crystal	symmetry	system	method	remark	volume [Å³/atom]	experiment
fcc iridium	-	-	LDA	-	14	volume 14.15 Å³/atom (diffraction)
hafnium oxide	P3121	-	GGA-PBEsol	-	24	HfO2 (P21/c): volume 11.53 Å³/atom (diffraction)
SrMn2Te3	P-3m1	-	optB88-vdW	not the ground state	29	-
HgTa2O6	P42/mnm	+3% biaxial strain in the (001) plane	TM	-	13	-